Calculated properties

formula	symmetry	theory	average volume per atom [Å³/atom]	measured
ordered WTaSe0.5S0.5Te3	Pm	MACE-MPA-0 (machine-learned potential)	26.7	-
B1 MgS	-	CHGNet 0.3.0 (machine-learned potential)	17.9	volume 17.61 Å³/atom (diffraction)
Sc2AlBP4	Cm	r2SCAN	19.3	-
ordered Ba0.25Sr0.75O	Pm-3m	rigid-ion Morse (force field)	18.0	-
antifluorite Rb2Se	Fm-3m	PBE	44.6	volume 42.97 Å³/atom (diffraction)
Zn3CdTe4	P-43m	PBEsol	29.5	-
wurtzite MgO	P63mc	r2SCAN	11.8	MgO (Fm-3m): volume 9.34 Å³/atom (diffraction)
ordered In0.25Ga0.375Sc0.375N	Pm	SevenNet-l3i5 (machine-learned potential)	13.8	-
Cs2CuNbSe4	Fddd	SevenNet-l3i5+D3(BJ) (machine-learned potential)	32.4	volume 33.39 Å³/atom (293 K, diffraction)
TiGeSi	Imm2	PBE	15.3	-
CdSe	Fm-3m	PBEsol	22.4	CdSe (P63mc): volume 28.05 Å³/atom (diffraction)
ordered Ga0.5Al0.5As0.25Sb0.75	R3m	PBEsol	27.2	-
CoPdGe	P4/nmm	PBEsol	13.3	-
In4Ga2Al2Sb3As5	Cm	PBE	29.0	-
epsilon-TaN	P-62m	LDA	11.0	volume 11.34 Å³/atom (diffraction)
TiTaAl4	Amm2	LDA	15.3	-